Calculated properties

## PbFCl-type dysprosium oxychloride
HSE06 results
magnetization M: 1.67 μ_B/atom
experiment: saturation moment per atom = 3.067 μB (tetragonal PbFCl-type, single crystal, in a saturating field, along a, 2 K, magnetometry)

## Sc₃CoRh₂Pt₆ (space group C2/m, No. 12)
HISS results
magnetization M: 0.35 μ_B/atom

## Hf2VSe3Te3 (space group Cm), sheet, 2 layers
HSE06+D3(BJ) results
magnetization M: 0.17 μ_B/atom

## Mn3Pd7 (space group C2/m)
HSE06 results
remark: not the ground state
magnetization M: 1.43 μ_B/atom

## AgCuF3 (space group Pnma), (001) surface, 11.0 Å film
r²SCAN results
remark: doubtful
magnetization M: 0.20 μ_B/atom

## Ti₂CoCu (space group P4mm, No. 99), (110) slab, 6.4 Å thick
r²SCAN results
magnetization M: 0.38 μ_B/atom

## Mn3FeB4 (space group Pm)
HSE06 results
magnetization M: 1.43 μ_B/atom

## MnFeAl₂ (space group I4̄m2, No. 119)
TASK results
magnetization M: 1.36 μ_B/atom
experiment: MnFeAl2 (alloy, Pm-3m): saturation moment per atom = 0.4725 μB (5 K, vibrating sample magnetometry)

## Co₃Ni₃GeSi₅ (space group Pmm2, No. 25)
SCAN+rVV10 results
magnetization M: 0.14 μ_B/atom

## orthorhombic bismuth ferrite, (100) slab, 8.3 Å thick
r²SCAN results
remark: not the ground state
magnetization M: 1.00 μ_B/atom

## Ti2Fe (space group I4/mmm), (001) surface, 9.4 Å film
PBEsol results
magnetization M: 0.03 μ_B/atom

## PuSb (space group Fm-3m)
HSE06 results
magnetization M: 2.53 μ_B/atom
experiment: net moment = 0.335 μB/atom (by magnetisation measurements)

## MnSeTe (space group P3m1, No. 156), sheet, 2 layers thick
LDA results
magnetization M: 0.78 μ_B/atom

## MnCo₄ (space group I4/m, No. 87), (101) slab, 8.7 Å thick
PBEsol results
magnetization M: 1.58 μ_B/atom

## MnPtCu₂ (space group I4/mmm, No. 139), (100) slab, 5.5 Å thick
r2SCAN+rVV10 results
magnetization M: 1.18 μ_B/atom

## Fe3CoNi12 (space group Amm2)
HISS results
remark: doubtful: the run may have ended in a false, metastable or unconverged electronic or spin state
magnetization M: 1.32 μ_B/atom

## Zr₃Mn₂Zn (space group P4/mmm, No. 123), (101) slab, 6.0 Å thick
PBEsol results
magnetization M: 0.52 μ_B/atom

## Fe3Pd5 (space group P4/mmm)
HSE06 results
magnetization M: 1.44 μ_B/atom

## Co₂PtPd (space group P4/mmm, No. 123), (110) slab, 3.7 Å thick
PBEsol results
magnetization M: 1.22 μ_B/atom

## Mg₂MnIBr₅ (space group Cm, No. 8)
DD-RSH-CAM results
magnetization M: 0.56 μ_B/atom

## Ti₄VGa₃ (space group I4/mcm, No. 140), (101) slab, 11.0 Å thick
r²SCAN results
remark: doubtful
magnetization M: 0.43 μ_B/atom

## Fe₅Pt₅Pd₂ (space group C2/m, No. 12), (100) slab, 6.0 Å thick
PBEsol results
magnetization M: 1.46 μ_B/atom

## Sc₆MnAs₂, (10-10) film, around 12 Å in thickness, indices relative to the ordered structure's axes, outermost Sc exchanged for La
r²SCAN results
magnetization M: 0.01 μ_B/atom

## Ni4ZnO5 (space group Immm), (001) surface, 14.6 Å film
r²SCAN results
remark: not the ground state
magnetization M: 0.80 μ_B/atom

## CoIrAl₆ (space group Cm, No. 8)
PBEsol results
magnetization M: 0.15 μ_B/atom

## BaNiF₄ (barium nickel fluoride) (space group Cmc2₁, No. 36)
PBEsol results
magnetization M: 0.33 μ_B/atom

## FePt₅Zn₄ (space group P4/mmm, No. 123), (101) slab, 11.1 Å thick
PBEsol results
magnetization M: 0.36 μ_B/atom

## Mn₂CoAl₂B₂ (space group Cmmm, No. 65), (100) slab, 5.7 Å thick
r2SCAN+rVV10 results
magnetization M: 0.85 μ_B/atom

## RhNi₃ (space group Pmmn, No. 59), (100) slab, 8.2 Å thick
PBEsol results
magnetization M: 0.77 μ_B/atom

## Cs2Rh2NiS4, (110) film, about 8 Å thick (on the ordered crystal's own axes)
PBEsol results
magnetization M: 0.08 μ_B/atom

## CoNi (space group Pnma), (010) surface, 7.9 Å film
r²SCAN results
magnetization M: 1.31 μ_B/atom

## Ti₂Pd₂In, (100) film, around 11 Å in thickness, indices relative to the ordered structure's axes, outermost Pd exchanged for Pt
vdW-DF-cx results
remark: doubtful: the cells may be in different spin or electronic states, so their differences needn't come from the stated change
magnetization M: 0.09 μ_B/atom